compound, symmetry, case, expt., functional, remark, highest-frequency Γ mode without LO–TO splitting [cm⁻¹]
LaAs2O4Br, #123, -, -, MACE-MPA-0 (machine-learned potential), without LO-TO splitting, 475
Pt3SSe2Te3, #156, uniaxially strained by +2% along [1-100], -, rVV10, without LO-TO splitting, 252
CrN2, P-6m2, -, -, r2SCAN meta-GGA, without LO-TO splitting, 1158
TaAlO4, #109, -, -, GGA-PBEsol, without LO-TO splitting, 871
LaZnSi, P63/mmc, -, -, DFT-LDA, without LO-TO splitting, 336
FeS, #129, "uniaxial strain ∥ [100]: +2%, transverse dimensions constant", -, HSE06+D3(BJ), without LO-TO splitting, 454
H4PbNCl3, R3, -, -, GGA-PBEsol, without LO-TO splitting, 3291
Ag2Hf, #191, -, -, GGA-PBEsol, without LO-TO splitting, 190
Ag2NbZr3, #123, -, -, GGA-PBEsol, without LO-TO splitting, 215
SnTi3O8, #215, with the lattice vectors of Zr3SnO8, -, PET-OMat-S (machine-learned potential), without LO-TO splitting, 636
ordered Sn0.25Ge0.75O, #1, (001) plane strained biaxially by +2.25%, -, DFT-LDA, without LO-TO splitting, 581
CaMg3, #221, with the lattice vectors of Mg3Y, -, PET-OMat-S (machine-learned potential), without LO-TO splitting, 243
WInScO6, #163, -, -, MACE-MPA-0+D3(BJ) (machine-learned potential), without LO-TO splitting, 788
PtRuCaSi2, #119, -, -, GGA-PBEsol, without LO-TO splitting, 440
Te, #152, -, "highest zone-centre phonon 141.1 cm⁻¹ (hexagonal (trigonal) tellurium, Raman)", GGA-PBEsol, without LO-TO splitting, 126
AlSeCl7, P1, -, -, MACE-MPA-0+D3(BJ) (machine-learned potential), without LO-TO splitting, 486
Mn2Mg2SeTe3, #115, -, -, r2SCAN meta-GGA, not the ground state; without LO-TO splitting, 295
AlGaNbTi, #47, (100) plane strained biaxially by +2%, -, HSE06 hybrid DFT, without LO-TO splitting, 324
Tl4AsBi3, #215, -, -, HSE06 hybrid DFT, without LO-TO splitting, 158
Fe4Y2Si3Ge, #38, (001) plane strained biaxially by +1.2%, -, r2SCAN meta-GGA, without LO-TO splitting, 423
SrOBr, #12, at 3 GPa, -, DFT-LDA, without LO-TO splitting, 851
Ga2MgSiAs4, #121, -, -, GGA-PBEsol, without LO-TO splitting, 379
Zr2O, #164, -, -, PET-OMAD-S (machine-learned potential), without LO-TO splitting, 439
TlKS2, #187, -, -, GGA-PBEsol, without LO-TO splitting, 473
ilmenite-type TiNiO3, -, -, "highest zone-centre phonon 705 cm⁻¹ (powder, Raman spectroscopy)", B3LYP, not the ground state; without LO-TO splitting, 709
SnSeS4, P2/m, at 2 GPa, -, optB88-vdW, without LO-TO splitting, 329
In2Mg6Sr, #123, -, -, PET-OMat-S (machine-learned potential), without LO-TO splitting, 231
ordered Ga0.4Al0.6P, #5, -, -, GGA-PBEsol, without LO-TO splitting, 439
ZrSi2C3, #44, uniaxially strained by +1.5% along [010], -, GGA-PBEsol, without LO-TO splitting, 790
V2ZrS3Se3, #156, -, -, r2SCAN+D3(BJ), without LO-TO splitting, 337
SnCu2BeTe4, #82, -, -, MACE-MPA-0 (machine-learned potential), without LO-TO splitting, 437
SnPbCl2I2, P-1, -, -, rVV10, without LO-TO splitting, 187